DFT results

When a two-dimensional crystal of ITl (strained +2% along both in-plane axes) is calculated with SevenNet-0 (machine-learned potential) (remark: without LO-TO splitting), the highest zone-center phonon frequency is 82 cm-1. We ran HSE06 on a two-dimensional crystal of MoS2Se2W (uniaxial strain of +3.2% parallel to the shortest primitive vector, no Poisson relaxation) and found that its electron affinity is 4.12 eV. We ran optB88-vdW on orthorhombic ZnGeN2 (Pna21) (+1% biaxial strain in the (001) plane, other dimensions held) and found that its calculated smallest direct gap is 1.560 eV. Measurements on unstrained ZnGeN2 (orthorhombic, Pna21) find a band gap of 3.3 eV (direct). We ran rev-vdW-DF2 on C3Si2Ta (No. 44) and found that its calculated band gap is 0.00 eV. We ran PBEsol on Bi2CuLiS6 (No. 146) (biaxially strained by +1.2% in the (0001) plane) and found that its volume is 21.2 Å³/atom. When FIn2P (No. 129) is calculated with PBE+D3, the density of states within about 0.2 eV of the Fermi level is 0.193 states/eV per atom. When Ge7Si (Amm2) (+2.25% shear strain between [001] and [100]) is calculated with GFN1-xTB (tight binding) (remark: doubtful: the gap is so narrow that the bands may be crossed or inverted), the calculated smallest direct gap is 0.088 eV. When CN2TaTi2 (No. 156) is calculated with PBE, the calculated band gap is 0.00 eV. We ran PW91 on GePt2Si (No. 123) (at 2 GPa) and found that its density of states within about 0.2 eV of the Fermi level is 0.502 states/eV per atom and its mean Fermi velocity is 6.467 10⁵ m/s. When AlAs5Ga4 (No. 82) is calculated with GFN1-xTB (tight binding), the bulk modulus is 54 GPa. We ran LDA on CdS5Zn4 (No. 160) (uniaxial strain ε = +1% along [0001]) and found that its mean electron effective mass is 0.16 m_e. When CsP2S6Tl (No. 44) (biaxially strained by -1.2% in the (100) plane) is calculated with PBEsol, the lattice constant a is 7.105 Å, the lattice constant b is 8.954 Å, the lattice constant c is 8.260 Å, the density is 3.739 g/cm³, the mean distance to the nearest neighbour is 2.291 Å and the shortest distance from S to its first shell of neighbours is 1.981 Å. We ran PET-OMat-S (machine-learned potential) on Ti4Pd7Ge6 (Im-3m) and found that its longitudinal speed of sound in a polycrystal is 4.779 km/s, its transverse speed of sound in a polycrystal is 2.154 km/s and its elastic Debye temperature is 287.1 K. When AlB3N3P (No. 25) (at 4.5 GPa) is calculated with HSE06@PBE, the calculated smallest direct gap is 1.873 eV. We ran r²SCAN on PbSSnTe (No. 25) (biaxially strained by -1% in the (001) plane) and found that its volume is 30.8 Å³/atom. When BO4V (No. 82) (at 6 GPa) is calculated with r²SCAN (remark: doubtful), the hole mass (harmonic mean over directions) is 2.531 m_e. When CsMo2O8Sc (No. 164) (uniaxial strain ε = +0.5% along [1-100]) is calculated with r²SCAN, the volume is 19.9 Å³/atom. We ran PBEsol on NW (No. 186) and found that its elastic Debye temperature is 339.8 K. When cubic AlLaO3 is calculated with PBE+D3 (remark: doubtful), the hole mass (harmonic mean over directions) is 0.903 m_e. When HgSe (No. 154) is calculated with PBE0, the calculated band gap is 2.59 eV. As measured, HgSe (F-43m) has a band gap of 0.0 eV (zero-gap material). When Al2NiRu (No. 123) (biaxially strained by +3% in the (001) plane) is calculated with PBE, the lowest optical phonon at the zone centre (negative if imaginary) is 150.9 cm⁻¹. When CuInS2 (P63/mmc) is calculated with PBE, the formation energy is -0.40 eV/atom. Experimentally, CuInS2 (I-42d) has a formation enthalpy of -221.7 kJ/mol, or -0.5744 eV/atom. When 1T-HfS2 (+2% axial strain along [1-100] at fixed cross-section) is calculated with PBE+D3(BJ), the static dielectric constant is 30.7. When unstrained HfS2 (CdI2 type, P-3m1) is measured, the static permittivity is 23.1 (in the basal plane, 298 K, infrared reflectance). We ran WC on Al2Sc (No. 227) (cell parameters taken from ScCo2) and found that its density of states within about 0.2 eV of the Fermi level is 0.584 states/eV per atom.